Simulation summary

Within DFT-PBE, β′-Ni2TiAl is found to have a ΔEf of -0.62 eV per atom.

NaAsS2 (P21/c) was studied in B3LYP (remark: it relaxed far from the starting structure), where its unit-cell edge length a equals 6.086 Å, its b equals 11.894 Å, its lattice parameter c equals 5.722 Å and its lattice parameter β equals 87.93 degrees.

Within optB88-vdW, rock-salt EuS (Fm-3m) is found to have a m_spin(Eu) of 6.71 μB.

Within r²SCAN, at 300 K with vibrations, perovskite KZnF3 (Pm-3m) is found to have a mean atomic volume of 13.5 Å^3/atom. In experiments on KZnF3 (Pm-3m), the volume is 13.29 Å³/atom (diffraction).

Within vdW-DF3-opt2, ErPt2 (Fd-3m, #227) is found to have a unit-cell edge length a of 7.599 Å. Measurements on ErPt2 (Fd-3m) find a = 7.575 Å (diffraction).

NbI5 (P-1, #2) was studied in r²SCAN+rVV10, where its unit-cell edge length a equals 7.031 Å, its b equals 7.623 Å, its lattice parameter c equals 10.353 Å, its interaxial angle alpha equals 108.98 degrees, its lattice parameter β equals 90.95 degrees and its lattice angle γ equals 116.28 degrees. In the lab, it shows a = 7.591, b = 10.322, c = 6.977 Å (X-ray diffraction, on the paper's own axes).

Within revTPSS, hcp Dy (P6_3/mmc, #194) (remark: 4f moments left out) is found to have a magnetic moment of 0.00 μB per atom. Experiment gives it a saturation moment per atom of 10.2 μB (0 K).

SmScO3 (Pnma, #62) was studied in r²SCAN+rVV10, where its εs equals 22.9. Experimentally, SmScO3 (Pnma) has a static permittivity of 24 (capacitance at room temperature).

ScPd (Pm-3m, #221) was studied in r²SCAN+D4, where its mean atomic volume equals 17.7 Å^3/atom. Experimentally, it has a volume of 17.69 Å³/atom (diffraction).

Within QSGW, ZrGeTe4 (Cmc21) (on the r2SCAN+rVV10 structure) is found to have a theoretical minimum direct band gap of 1.00 eV.

Within PBE0, fcc Au is found to have a mean atomic volume of 17.6 Å^3/atom. In the lab, it shows a volume of 16.96 Å³/atom (diffraction).

Na2In2GeS6 (Cc, #9) was studied in rev-vdW-DF2, where its ΔEf equals -0.78 eV per atom.

Ba2InSbSe5 (Cmc2_1, #36) was studied in r²SCAN0, where its unit-cell edge length a equals 4.295 Å, its b equals 19.170 Å and its lattice parameter c equals 13.259 Å. Measurements on Ba2InSbSe5 (Cmc21) find a = 4.305, b = 18.968, c = 13.034 Å (153 K, X-ray diffraction, on the paper's own axes).

tetragonal gamma-LiAlO2 was studied in r²SCAN+D3, where its mean atomic volume equals 10.2 Å^3/atom. Measurements on LiAlO2 (P41212) find a volume of 10.52 Å³/atom (diffraction).

AgPd(IO3)3 (P-1, #2) (structure from r2SCAN relaxation) was studied in HSE06 with spin-orbit coupling, where its theoretical VBM–CBM gap equals 3.26 eV.

CsTmCdTe3 (Cmcm, #63) (r2SCAN+rVV10 optimized structure) was studied in G0W0 from HSE06 (remark: 4f levels left out), where its theoretical VBM–CBM gap equals 2.97 eV. In experiments on it, the band gap is 2.01 eV (orthorhombic).

La3Ni (Pnma, #62) was studied in optB86b-vdW, where its mean atomic volume equals 29.1 Å^3/atom.

RhGe (Pnma) was studied in r²SCAN+D4, where its ΔEf equals -0.57 eV per atom. As measured, it has a formation enthalpy of -110 kJ/mol (by direct synthesis calorimetry).

Ca2Ge (Pnma) was studied in optB86b-vdW, where its ΔEf equals -0.69 eV per atom.

Bi3(TeO6)(BO3) (P6_3, #173) (structure from r2SCAN relaxation) was studied in r²SCANh, where its theoretical VBM–CBM gap equals 4.01 eV.

spinel CuV2S4 was studied in OFR2, where its compressional wave velocity vp equals 6.02 km/s, its transverse acoustic velocity equals 2.93 km/s and its Debye characteristic temperature equals 385 K.

Within vdW-DF-cx, rock salt VO is found to have a compressional wave velocity vp of 7.63 km/s, a transverse acoustic velocity of 4.24 km/s and a Debye characteristic temperature of 640 K. Experimentally, it has a Debye temperature of 614 K.

alpha-Zn3P2 was studied in RPBE, where its mean atomic volume equals 19.5 Å^3/atom. Measurements on it find a volume of 18.59 Å³/atom (diffraction).

tarapacaite (K2CrO4) was studied in B3LYP, where its ε_inf equals 2.52.